Simulation summary

Within r2SCAN, Cs2Mg2PtTiSb2O12 (space group P-1) is found to have an average volume per atom of 16 Å³/atom. Within r2SCAN+rVV10, Sc6GeTe5 (space group C2/m) is found to have an average volume per atom of 25 Å³/atom. Measurements on Al5C3N (P63mc) find a volume of 11.22 Å³/atom (diffraction). Al5C3N (space group No. 194) was studied in r2SCAN, where its average volume per atom equals 11 Å³/atom. Within r2SCAN, CaZnMn2N4 (space group R3m) is found to have an average volume per atom of 10 Å³/atom. In the lab, LiCuVO4 (Imma) shows a volume of 10.26 Å³/atom (diffraction). LiCuVO4 (lithium copper vanadate) (space group No. 74) was studied in r2SCAN, where its average volume per atom equals 10 Å³/atom. Within r2SCAN, SrPbAl4O2(BO3)4 (space group No. 2) is found to have an average volume per atom of 13 Å³/atom. In the lab, Ga2O3 (C2/m) shows a volume of 10.44 Å³/atom (273 K, diffraction). Ga2O3 (gallia) (space group No. 36) was studied in HSE06, where its average volume per atom equals 15 Å³/atom. BaHfF6 (barium hexafluorohafnate) (space group No. 148) was studied in r2SCAN, where its average volume per atom equals 15 Å³/atom. Si5B11C5P11 (space group No. 25) was studied in r2SCAN+rVV10, where its average volume per atom equals 11 Å³/atom. the lithium cobalt silicide Li4Co2Si3 (space group No. 189) was studied in r2SCAN+rVV10, where its average volume per atom equals 14 Å³/atom. GeAs (germanium monoarsenide) (space group No. 15) was studied in r2SCAN, where its average volume per atom equals 27 Å³/atom. Within r2SCAN, Ba5NiPd3Zn (space group Cmc21) is found to have an average volume per atom of 32 Å³/atom. intermetallic MnCoPtSn (space group No. 216) was studied in r2SCAN, where its average volume per atom equals 15 Å³/atom. Experimentally, PbZnF6 (R-3) has a volume of 13.86 Å³/atom (diffraction). PbZnF6 (space group R-3) was studied in r2SCAN+rVV10, where its average volume per atom equals 13 Å³/atom. Within HSEsol, intermetallic ScPtAl (space group No. 62) is found to have an average volume per atom of 17 Å³/atom. Mn(TeO4)(TeO3) (space group No. 147) was studied in r2SCAN+U+rVV10, where its average volume per atom equals 14 Å³/atom.